{"formula": "triclinic Hf₃Ca₃Sb₂P₄", "sg": "P1̄, #2", "xc": "GGA-PBEsol", "density of states N(E) averaged over approximately E_F ± 0.4 eV [states/eV per atom]": 0.232}
{"formula": "InSiP", "sg": "R3m", "xc": "GGA-PBEsol", "remark": "doubtful", "average electron effective mass [m0]": 0.18}
{"formula": "monoclinic In₂Cu₂MgS₅", "sg": "Cm, #8", "case": "+1.5% equibiaxial strain in (010)", "xc": "PET-OMAD-S+D3(BJ) (machine-learned potential)", "remark": "without LO-TO splitting", "highest phonon wavenumber at q = 0 (without LO–TO splitting) [cm⁻¹]": 384}
{"formula": "InGa3P3Sb", "sg": "P3m1", "case": "at 3 GPa", "xc": "r2SCAN+rVV10+SOC", "V/N [Å3/atom]": 22.5}
{"formula": "rhombohedral AlGaP₂", "sg": "R3m, #160", "xc": "GGA-PBEsol", "a-axis lattice constant [Å]": 3.838, "unit-cell edge length c [Å]": 19.32, "ρ [g cm⁻³]": 3.206, "average nearest-neighbor distance [Å]": 2.295}
{"formula": "trigonal Nb₃ZrC₂P₂", "sg": "P3m1, #156", "xc": "GGA-PBEsol", "stiffness matrix element C33 [GPa]": 402.9, "stiffness matrix element C44 [GPa]": 201.1, "isotropic Poisson ratio (VRH)": 0.234, "isotropic aggregate V_P [km/s]": 7.850, "isotropic aggregate V_S [km/s]": 4.626, "θ_D from elastic constants [K]": 636.9}
{"formula": "ScZr4Sn", "sg": "Cmmm", "xc": "HSE12s", "theoretical E_gap [eV]": 0.00}
{"formula": "tetragonal Sn₂Al₂Ba", "sg": "I4/mmm, #139", "xc": "TM", "formation energy [eV per atom]": -0.33}
{"formula": "cubic Ag₃TeO₄F", "sg": "P4̄3m, #215", "xc": "HISS", "remark": "without LO-TO splitting", "highest phonon wavenumber at q = 0 (without LO–TO splitting) [cm⁻¹]": 839}
{"formula": "orthorhombic MoRu₂Nb₃", "sg": "Amm2, #38", "xc": "GGA-PBEsol", "lowest ω_opt(Γ) (< 0 if imaginary) [cm⁻¹]": 121.5, "electron-phonon coupling strength λ": 0.642, "300 K electron mean free path [nm]": 3.723}
{"formula": "In2AlGaS4", "sg": "I-42m", "xc": "HSE", "remark": "without LO-TO splitting", "highest phonon wavenumber at q = 0 (without LO–TO splitting) [cm⁻¹]": 459}
{"formula": "Cs2RbTlPd2S4", "sg": "Cm", "case": "+3.38% shear strain between [001] and [010]", "xc": "DD-RSH-CAM", "theoretical min. direct gap [eV]": 2.792}
{"formula": "trigonal RhZnTlI₆", "sg": "P312, #149", "case": "with the lattice vectors of TlCdRhI₆", "xc": "HSE", "theoretical min. direct gap [eV]": 2.199}
{"formula": "monoclinic Ti₄SiSn", "sg": "C2/m, #12", "xc": "r2SCAN+SOC", "density of states N(E) averaged over approximately E_F ± 0.2 eV [states/eV per atom]": 0.757}
{"formula": "orthorhombic tricopper silicide", "sg": "Cmmm, #65", "xc": "WC", "density of states N(E) averaged over approximately E_F ± 0.2 eV [states/eV per atom]": 0.269, "mean Fermi velocity ⟨v_F⟩ [10⁵ m/s]": 9.266}
{"formula": "monoclinic Y₃LaSb₂Se₂", "sg": "Pm, #6", "case": "-1.5% equibiaxial strain in (100)", "xc": "r²SCAN", "a-axis lattice constant [Å]": 7.507, "cell parameter along the b axis [Å]": 4.245, "unit-cell edge length c [Å]": 7.354, "ρ [g cm⁻³]": 6.048, "average nearest-neighbor distance [Å]": 2.973, "shortest Sb–neighbor distance in the first coordination shell [Å]": 3.017}
{"formula": "orthorhombic tantalum(V) oxide", "sg": "Pmmn, #59", "case": "-3% (001) biaxial strain, out-of-plane dimension fixed", "xc": "HSE", "theoretical E_gap [eV]": 4.15, "experimental value": "unstrained Ta2O5 (Amm2): band gap = 4.0 eV (powder, diffuse reflectance)"}
{"formula": "rhombohedral H₄PbNCl₃", "sg": "R3, #146", "case": "under 12 GPa", "xc": "evGW0@r2SCAN", "theoretical min. direct gap [eV]": 5.402}
{"formula": "rhombohedral Al₄Pt₂Co", "sg": "R3̄m, #166", "case": "-1.2% equibiaxial strain in (0001)", "xc": "HSE", "theoretical E_gap [eV]": 0.00}
{"formula": "Al8Ga", "sg": "I4/mmm", "xc": "HSE", "theoretical E_gap [eV]": 0.00}
{"formula": "rhombohedral Pt₂CoTi₃Ge₃", "sg": "R32, #155", "xc": "SCAN+rVV10", "remark": "doubtful: it includes the strain energy of another functional's geometry", "formation energy [eV per atom]": -0.87}
{"formula": "trigonal NbTa₂Hf₃C₆", "sg": "P3̄m1, #164", "xc": "HSE", "theoretical E_gap [eV]": 0.00}
{"formula": "rhombohedral LaRbSTe", "sg": "R3m, #160", "xc": "GGA-PBEsol", "θ_D from elastic constants [K]": 203.6}
{"formula": "cubic VHf₃C₄", "sg": "Pm3̄m, #221", "xc": "GGA-PBEsol", "bulk modulus [GPa]": 256}